{"compound": "Rh₄Fe", "space_group": "R3̄m", "method": "PET-OMat-S (machine-learned potential)", "formation energy from the elements [eV atom⁻¹]": 0.0}
{"compound": "Cr₂ZnGa", "space_group": "I4/mmm", "method": "PET-OMat-S (machine-learned potential)", "ΘD (elastic) [K]": 306.0}
{"compound": "Ta₅MoSi₄", "space_group": "P4/m", "method": "PET-OMat-S (machine-learned potential)", "formation energy from the elements [eV atom⁻¹]": -0.5}
{"compound": "Fe₂CoPd₉", "space_group": "P4/mmm", "system": "+4.5% shear strain between [001] and [100]", "method": "DFT (PBEsol)", "net magnetic moment μ [μB per atom]": 1.0}
{"compound": "La3NiO", "space_group": "Pm-3m", "method": "MACE-MPA-0 (machine-learned potential)", "lowest optical-branch frequency at the BZ center (negative for an imaginary mode) [cm^-1]": -61.23}
{"compound": "CaPb₄S₅", "space_group": "I4/m", "method": "PET-OMat-S (machine-learned potential)", "shear modulus (VRH average) [GPa]": 28.23, "modulus of elasticity (Hill average) [GPa]": 71.94, "C11 [GPa]": 110.5, "C12 [GPa]": 30.01, "C13 [GPa]": 17.73, "C33 [GPa]": 126.1}
{"compound": "ZrGa2-type TiAl₂", "system": "+0.75% biaxial strain in the (100) plane", "method": "EAM (force field)", "E(ε) − E(0) [meV per atom]": 0.314, "direction-averaged in-plane stress σip (positive for tension) [GPa]": 0.334}
{"compound": "BaRh2P2", "space_group": "I4/mmm", "method": "DFT (PBEsol)", "calculated band gap [eV]": 0.0, "expt.": "band gap = 0 eV (a metal, no gap)"}
{"compound": "Cu3AsS4", "space_group": "P-43m", "system": "-0.8% biaxial strain in the (001) plane", "method": "MACE-MPA-0 (machine-learned potential)", "E(ε) − E(0) [meV per atom]": 0.449, "direction-averaged in-plane stress σip (positive for tension) [GPa]": -0.482}
{"compound": "Cu₂PdAuSn₂", "space_group": "P4/nmm", "method": "HSE06 hybrid DFT", "calculated band gap [eV]": 0.0}
{"compound": "AgCa₂AlTe₄", "space_group": "I4̄2m", "method": "r2SCAN+rVV10", "orientationally averaged effective hole mass (harmonic average) [m0]": 2.201}
{"compound": "A15 V₃Pb", "method": "r2SCAN meta-GGA", "calculated band gap [eV]": 0.0, "expt.": "band gap = 0 eV (A15, a metal, no gap)"}